DFT results

Sr4CuAuAs2 (No. 123)
functional: DFT (r2SCAN)
atomic volume: 27 Å³ per atom

NaSr2Ca2B3N6 (Fmmm)
functional: SevenNet-l3i5 (machine-learned potential)
atomic volume: 15 Å³ per atom

Hf4TiTa (No. 38)
functional: WC
remark: doubtful: it includes the strain energy of another functional's geometry
E_f: 0.2 eV/atom

sodium indate (No. 166), -2.4% uniaxial strain along [1-100]
functional: PBEsol+D3(BJ)
calculated bandgap: 2.1 eV
experiment: unstrained NaInO2 (rhombohedral delafossite, R-3m): band gap 3.9 eV (powder, diffuse reflectance spectroscopy)

Ta2WAl (P4/mmm)
functional: DFT (LDA)
B0: 218 GPa

TaZr4W5 (No. 123)
functional: DFT (PBEsol)
B0: 188 GPa

MgLi2SiTe4 (I-42m)
functional: DFT (r2SCAN)
energy at which optical absorption first reaches 10 per micrometre: 2.649 eV
reflectivity R(λ = 589 nm): 22.88 %
n at 589 nm: 2.833
k at 589 nm: 0.042
n at 193 nm: 2.064
k at 193 nm: 2.077

CoIn2 (No. 36), at 7.5 GPa
functional: DFT (r2SCAN)
mass density: 8.583 g/cm^3
mean nearest-neighbor separation: 2.516 Å
shortest Co nearest-neighbor distance: 2.500 Å
experiment: CoIn2 (CuMg2 type, Fddd) at ambient pressure: density 8.68 g/cm³